Calculated properties

- hexagonal Ho₂Mn₃Pd₃ (space group No. 194): DFT (PBE) cell parameter a 5.844 angstrom, c lattice constant 9.416 angstrom
- MoW3S8 (space group Imm2), -0.8% biaxial strain in the (001) plane: MACE-MPA-0+D3(BJ) (machine-learned potential) average volume per atom 17.7 Å3/atom
- rock-salt SnSe (space group No. 225): DFT (PBE) longitudinal sound velocity v_l (polycrystalline) 3.878 km s⁻¹, polycrystalline transverse sound velocity 2.241 km s⁻¹, Debye temperature (elastic) 244.9 K [lab value: SnSe (Pnma): transverse speed of sound 1250 m/s (ultrasonic pulse echo), Debye temperature 142 K (300 K, from elastic constants, from measured mean sound velocity, ultrasonic pulse-echo); SnSe (α, Pnma): longitudinal speed of sound 2717 m/s]
- hexagonal Lu₂GaBiO₆ (space group No. 187): MACE-MPA-0+D3(BJ) (machine-learned potential) elastic stiffness constant C44 52.32 GPa, VRH Poisson's ratio 0.365, longitudinal sound velocity v_l (polycrystalline) 4.999 km s⁻¹, polycrystalline transverse sound velocity 2.307 km s⁻¹, Debye temperature (elastic) 322.0 K
- hexagonal V₄InC₃ (space group No. 194): DFT (PBEsol) heat of formation -0.52 eV per atom
- As2Sb2SeTe5 (space group Cm): HSE06@PBE calculated bandgap 0.30 eV
- ilmenite-type LiNbO3 (space group R-3), +2.4% biaxial strain in the (0001) plane, other dimensions held: DFT (PBEsol) (remark: without LO-TO splitting) highest optical phonon frequency at Γ 754 1/cm [lab value: unstrained LiNbO3 (R-3): highest zone-centre phonon 738 cm⁻¹ (powder, Raman scattering)]
- fcc Pd: DFT (LDA) average DOS within approximately ±0.2 eV of the Fermi level 2.078 states/eV per atom, mean carrier speed at the Fermi energy 3.074 10⁵ m/s, Voigt–Reuss–Hill shear modulus 55.55 GPa, E_VRH 154.1 GPa, elastic stiffness constant C11 269.2 GPa, elastic stiffness constant C12 206.5 GPa [lab value: shear modulus 43 GPa (polycrystal), Young's modulus 117 GPa (fcc), C11 222.13 GPa (single crystal, 293 K, ultrasonic), C12 176.04 GPa (single crystal, 300 K)]
- rhombohedral GaAlO₃ (space group No. 148), R-3-ordered, unlike-pair fraction 62%: DFT (LDA) (remark: doubtful: it includes the strain energy of another functional's geometry) heat of formation -2.93 eV per atom
- rock-salt InN (space group Fm-3m), started as rocksalt: PBE+D3 (remark: doubtful: it includes the strain energy of another functional's geometry) energy difference ΔE with respect to the zincblende phase 172.8 meV/atom
- rhombohedral LiInTe₂ (space group No. 160), (0001) biaxial strain, ε = +1%: DFT (PBE) (remark: doubtful: the gap is so narrow that the bands may be crossed or inverted) calculated direct band gap 0.048 eV [lab value: unstrained LiInTe2 (tetragonal, I-42d): band gap 1.5 eV (direct)]
- rhombohedral CoAg (space group No. 166): DFT (PBE) average volume per atom 14.6 Å3/atom